Simulation summary

Q: What does strained cells' levels (r2SCAN, without spin-orbit coupling) give for Mg2SeS (P-4m2)?
A: The electrons' deformation potential is 1.6 eV.

Task: estimate the r2SCAN+rVV10 result for Ra2PrInTe5 (Cmc21) (remark: 4f moments left out).
Answer: net moment 0.00 μB per atom

Q: What does r2SCAN give for Tm3Sc2Al3O12 (Ia-3d)?
A: The shear modulus is 94 GPa and the Young's modulus is 240 GPa.

Q: What does r2SCAN give for wurtzite-derived Zn3MoN4?
A: The lattice thermal conductivity along a at 300 K by the Boltzmann equation in r2SCAN is 30.31 W/(m K), the lattice thermal conductivity along b at 300 K by the Boltzmann equation in r2SCAN is 28.82 W/(m K), the lattice thermal conductivity along c at 300 K by the Boltzmann equation in r2SCAN is 35.15 W/(m K), the free path beyond which half of the heat is carried at 300 K by the Boltzmann equation in r2SCAN is 219.4 nm, the mean lattice thermal conductivity with one isotope of each element at 300 K by the Boltzmann equation in r2SCAN is 33.79 W/(m K) and the share of the heat-carrying phonons' scattering that is by four-phonon collisions at 300 K by the Boltzmann equation in r2SCAN is 7.0 %.

Task: estimate the r2SCAN result for Ba4BiInO8 (1 0 0) (C2/m).
Answer: ionization potential 3.70 eV

Task: estimate the r2SCAN result for Pd2InTe (1 0 0) (P2_1/c).
Answer: surface energy 0.40 J/m²

Q: What does r2SCAN give for CePd2Al3 (P6/mmm)?
A: The net moment is 0.00 μB per atom.

Q: What does HSE06 with independent particles give for La3YO6 (Ia-3)?
A: The Abbe number on HSE06's bands is 40.4, the electronic permittivity by independent particles on HSE06's bands is 3.59 and the absorption coefficient at 193 nm on HSE06's bands is 22.56 per μm.

Q: What does r2SCAN give for Ba(BF4)F (0 0 1) (P2_1/m)?
A: The ionization potential is 10.55 eV.

Task: estimate the r2SCAN result for YZrPt6 (P4/mmm).
Answer: bulk modulus 210 GPa

Task: estimate the isotropic Eliashberg theory in r2SCAN result for TiMoB (Cmcm).
Answer: superconducting temperature by isotropic Eliashberg theory 0.0 K

Task: estimate the r2SCAN+rVV10 result for Ga2GeS (I-42d).
Answer: lowest optical vibration at Γ 77 cm⁻¹, highest vibration at Γ, with the longitudinal shift 317 cm⁻¹ and largest principal static permittivity 16.1

Task: estimate the r2SCAN result for BaSn2 (01-11) (P-3m1).
Answer: surface energy 0.48 J/m²

Task: estimate the r2SCAN+U result for AlCrCl6 (C2).
Answer: bulk modulus 16 GPa

Q: What does r2SCAN give for HfPtSi (Pnma)?
A: The net moment is 0.00 μB per atom.

Task: estimate the strained cells' levels (r2SCAN, without spin-orbit coupling) result for aragonite-type LaBO3.
Answer: electrons' deformation potential 3.9 eV

Task: estimate the r2SCAN result for CuAu-I InAlAs2.
Answer: lattice thermal conductivity in its best direction at 300 K by the Boltzmann equation in r2SCAN 27.92 W/(m K)

Task: estimate the r2SCAN+DMFT at 600 K with no U on the anions, paramagnetic, at long wavelengths result for tetragonal perovskite PbVO3.
Answer: long-wave refractive index by DMFT 2.607

Q: What does r2SCAN give for coesite (SiO2)?
A: The lattice thermal conductivity along a at 300 K by the Boltzmann equation in r2SCAN is 9.39 W/(m K), the lattice thermal conductivity along b at 300 K by the Boltzmann equation in r2SCAN is 6.96 W/(m K), the lattice thermal conductivity along c at 300 K by the Boltzmann equation in r2SCAN is 9.23 W/(m K), the free path beyond which half of the heat is carried at 300 K by the Boltzmann equation in r2SCAN is 46.2 nm, the mean lattice thermal conductivity with one isotope of each element at 300 K by the Boltzmann equation in r2SCAN is 9.06 W/(m K) and the share of the heat-carrying phonons' scattering that is by four-phonon collisions at 300 K by the Boltzmann equation in r2SCAN is 15.0 %.
In the lab, SiO2 (quartz, P3121) shows a thermal conductivity of 7.25 W/(m K) (in the basal plane, 273 K) and a thermal conductivity of 12.6 W/(m K) (single crystal, along c, 298 K).

Task: estimate the r2SCAN result for Ta3CoAl2C (Fd-3m).
Answer: net moment 0.00 μB per atom

Task: estimate the r2SCAN result for Sr3Au8Sn3 (Pnnm).
Answer: width of the hyperbolic range of photon energy 0.00 eV, chroma C* 5.1, lightness L* 82, redness a* 0.00, yellowness b* 5 and least plasma energy over polarisations 2.07 eV

Task: estimate the r2SCAN+rVV10 result for CaSb4Te7 (0001) (P-3m1).
Answer: surface energy 0.16 J/m²

Q: What does r2SCAN give for MgGaAlTe4 (I-4)?
A: The energy of formation is -0.66 eV per atom.

Q: What does a learned potential, in random cells that it relaxed and DFT didn't give for AgCd2AlTe4 (I-42m) (pair: Ag Cd)?
A: The ordering energy by a learned potential, in cells that it relaxed and DFT didn't is 19 meV per atom.

Q: What does r2SCAN give for Zr2Sb3 (R-3)?
A: The volume is 28.5 Å³ per atom.

Task: estimate the r2SCAN result for NiNb2O6 (P4_2/mnm).
Answer: highest vibration at Γ, without the longitudinal shift 851 cm⁻¹
Experimentally, NiNb2O6 (columbite, orthorhombic, Pbcn) has a highest zone-centre phonon of 882 cm⁻¹ (powder, 300 K, micro-Raman).

Task: estimate the r2SCAN+rVV10 result for HAsO2 (Pna2_1).
Answer: volume 12.3 Å³ per atom

Task: estimate the r2SCAN result for In6ReO12 (R-3).
Answer: calculated band gap 0.45 eV

Task: estimate the r2SCAN result for the (10-1) surface of HfZr4N (C2/c).
Answer: surface energy 2.14 J/m²

Q: What does r2SCAN give for Zr2Zn (2 1 1) (I4/mmm)?
A: The surface energy is 1.88 J/m².

Q: What does r2SCAN+U give for BaCuV2O7 (Pnma) (remark: with a line 84% as strong at 794 cm⁻¹)?
A: The frequency of the strongest infrared line is 748 cm⁻¹.

Task: estimate the r2SCAN result for NbVCr (Imma).
Answer: energy of formation -0.01 eV per atom